Computed values

We ran r2SCAN meta-GGA on trigonal Fe9Al2Ge in P-3m1, trigonal and found that its volume per atom is 12.1 A^3/atom.
When trigonal osmium hexafluoride (OsF6) in P-31m, trigonal is calculated with rev-vdW-DF2, the volume per atom is 13.8 A^3/atom. When OsF6 (Pnma) is measured, the volume is 14.16 Å³/atom (diffraction).
When Fe7Al in I4/mmm (+2.4% biaxial strain in the (001) plane) is calculated with MACE-MPA-0 (machine-learned potential), the volume per atom is 12.2 A^3/atom.
We ran DFT-LDA on Sn3P4 in P-43m (at 2 GPa) and found that its volume per atom is 22.6 A^3/atom.
When tetragonal Mn6In2N in P4/mmm, tetragonal is calculated with PET-OMat-S (machine-learned potential), the volume per atom is 13.6 A^3/atom.
When BaLa5S8 in I-4 is calculated with GGA-PBEsol, the volume per atom is 23.6 A^3/atom.
When HgZnSeTe in R3m is calculated with GGA-PBEsol, the volume per atom is 28.4 A^3/atom.
When cubic Pt7Pb in Fm-3m, cubic ((110) biaxial strain, ε = +2%) is calculated with GGA-PBEsol, the volume per atom is 16.2 A^3/atom.
When cubic Zr4Ru8SnGe3 in Pm-3m, cubic is calculated with PET-OMat-S (machine-learned potential), the volume per atom is 15.9 A^3/atom.
We ran GGA-PBEsol on Sc2In3YSb6 in P3m1 and found that its volume per atom is 26.9 A^3/atom.
When tetragonal zinc sulfide (ZnS) in P42/mnm, tetragonal is calculated with HSE06 hybrid DFT, the volume per atom is 20.9 A^3/atom. As measured, ZnS (4-layer polytype, P63mc) has a volume of 19.81 Å³/atom (diffraction).
When orthorhombic LaGaAsBi in C2221, orthorhombic is calculated with r2SCAN meta-GGA, the volume per atom is 26.7 A^3/atom.
We ran r2SCAN meta-GGA on monoclinic ScHf5N6 in C2/m, monoclinic (pressure: 4 GPa) and found that its volume per atom is 11.3 A^3/atom.
When hexagonal V2CTe in P63/mmc, hexagonal is calculated with HSE06 hybrid DFT, the volume per atom is 13.6 A^3/atom.
We ran AM05 on cubic Be4FePb in F-43m, cubic and found that its volume per atom is 10.6 A^3/atom.
We ran GGA-PBEsol on thortveitite-type scandium disilicate and found that its volume per atom is 11.5 A^3/atom. Experimentally, Sc2Si2O7 (C2/m) has a volume of 11.47 Å³/atom (diffraction).
We ran r2SCAN meta-GGA on triclinic CuMnO2 in P-1, triclinic and found that its volume per atom is 11.5 A^3/atom. In the lab, CuMnO2 (C2/m) shows a volume of 11.38 Å³/atom (diffraction).
When rhombohedral TaTiAl10 in R-3, rhombohedral ((11-20) biaxial strain, ε = -0.5%) is calculated with GGA-PBEsol, the volume per atom is 15.9 A^3/atom.
We ran r2SCAN meta-GGA on monoclinic tin (Sn) in C2/m, monoclinic and found that its volume per atom is 37.9 A^3/atom. Measurements on Sn (I41/amd) find a volume of 27.05 Å³/atom (diffraction).
We ran r2SCAN meta-GGA on hexagonal UReB3 in P63/mmc, hexagonal ((0001) biaxial strain, ε = +2.4%) and found that its volume per atom is 11.7 A^3/atom. Experiment gives unstrained UReB3 (P63/mmc) a volume of 11.40 Å³/atom (diffraction).
We ran PET-OMAD-S (machine-learned potential) on Au4Ge in P4/nbm and found that its volume per atom is 18.0 A^3/atom.
We ran HSE06 hybrid DFT on orthorhombic Ta2TiMoSi4 in Pmm2, orthorhombic (+0.5% [010] uniaxial strain) and found that its volume per atom is 15.2 A^3/atom.
When triclinic C12H10AgN12 in P-1, triclinic is calculated with r²SCAN+D3(BJ), the volume per atom is 11.1 A^3/atom.
When orthorhombic mercury sulfide (HgS) in Pnma, orthorhombic is calculated with r²SCAN+rVV10, the volume per atom is 24.6 A^3/atom. In the lab, HgS (F-43m) shows a volume of 25.05 Å³/atom (diffraction).